Simulation summary

Formula  Space group  System  experimental value  Functional  Remark  Result
B2 MnPd  Pm$\bar{3}$m, #221  -  volume = 15.63 Å³/atom (diffraction)  rVV10  not the ground state  mean atomic volume 15.4 Å3/atom
Ag2Li2SrP2  R-3m  -  -  DFT (LDA)  -  calculated VBM–CBM gap 0.16 eV
trigonal RbNaPtC$_2$  P3m1, #156  -  -  DFT (LDA)  -  mean atomic volume 21.7 Å3/atom
trigonal SrAgZn$_2$Si$_2$  P$\bar{3}$m1, #164  -  -  DFT-r2SCAN  -  DOS near E$_F$ (about ±0.2 eV) 0.455 states/eV per atom; unscreened plasma energy averaged over polarisation directions 4.341 eV; intraband plasma frequency ω$_p$ (E ∥ ab) 4.246 eV; bare c-axis plasma frequency ω$_p$,c 4.527 eV; orientationally averaged ρλ figure of merit 15.42 10⁻¹⁶ Ω m²; ρλ perpendicular to the c-axis 15.62 10⁻¹⁶ Ω m²
hexagonal Ca$_3$BSbO$_3$  P6$_3$/mmc, #194  -  -  mBJ  -  calculated direct gap E$_g$,dir 3.118 eV
orthorhombic MgHfAg$_4$  Cmmm, #65  at 6 GPa  -  SevenNet-l3i5 (machine-learned potential)  -  lowest q = 0 optical phonon frequency ν$_{opt}$ (minus sign if imaginary) -33.06 1/cm
Co3Ni  Pm-3m  -  -  PBEsol+DMFT  -  maximum PM-phase persistent d-shell moment 0.950 Bohr magnetons; largest instantaneous d-shell magnetic moment 1.661 Bohr magnetons; quasiparticle mass enhancement 2.590
tetragonal ZrCu$_2$Ge$_2$  I4/mmm, #139  -  -  DFT-HSE06  -  DOS near E$_F$ (about ±0.2 eV) 0.281 states/eV per atom